Computed values

| crystal | symmetry | case | measured | functional | remark | result |
|---|---|---|---|---|---|---|
| B2NP | I-42d | - | - | DFT-PBEsol | - | frequency of the lowest Γ-point optical mode (negative values denote imaginary frequencies) 391.3 cm-1; mean clamped-ion dielectric constant 7.851; mean κ_lat (T = 300 K) 209.0 W/m-K; lattice contribution to the thermal conductivity normal to the c axis at 300 K 216.8 W/m-K; lattice thermal conductivity κL along c at 300 K 193.4 W/m-K; average lattice thermal conductivity of the isotopically pure crystal at 300 K 224.6 W/m-K |
| rhombohedral Ga2In5P3As4 | R3m | - | - | PET-MAD-S 1.6 (machine-learned potential) | - | atomic volume 26 A^3/atom |
| InSb | P4/nmm | - | - | DFT (LDA) | - | frequency of the lowest Γ-point optical mode (negative values denote imaginary frequencies) 45.58 cm-1 |
| tetragonal Ir2EuGe2 | I4/mmm | - | - | MACE-MPA-0 (machine-learned potential) | - | atomic volume 19 A^3/atom |
| hexagonal TiHfB4 | P6/mmm | - | - | mBEEF | - | theoretical band gap Eg 0.0 eV |
| trigonal InCdTlCl6 | P312 | - | - | PET-MAD-S 1.6 (machine-learned potential) | - | GH 6.49 GPa; E_Hill 17.45 GPa; elastic stiffness constant C11 37.42 GPa; elastic stiffness constant C12 20.52 GPa; elastic stiffness constant C13 13.54 GPa; elastic stiffness constant C33 17.07 GPa |
| monoclinic ZnCsAs | C2/m | under 4 GPa | - | LDA+SOC | - | theoretical band gap Eg 0.9 eV |
| monoclinic WTaSe3S | Pm | - | - | HISS+SOC | - | DOS within ~0.2 eV of EF 0.333 states/eV per atom |
| tetragonal CdMgS2 | P4/mmm | - | - | DFT (r2SCAN) | - | atomic volume 19 A^3/atom |
| tetragonal ZnIr3 | P4/mmm | - | - | MACE-MPA-0 (machine-learned potential) | without LO-TO splitting | maximum zone-center phonon frequency (no LO-TO splitting) 179 cm-1 |
| alpha-cristobalite GeO2 | P41212 | - | GeO2 (P42/mnm): volume 9.20 Å³/atom (diffraction) | r2SCAN50+SOC | - | atomic volume 15 A^3/atom |
| tetragonal CuHf2H2 | I4/mmm | - | - | hybrid DFT (HSE06) | doubtful: it relaxed to a cell whose proportions differ from the given one's by over 8% | frequency of the lowest Γ-point optical mode (negative values denote imaginary frequencies) 90.22 cm-1 |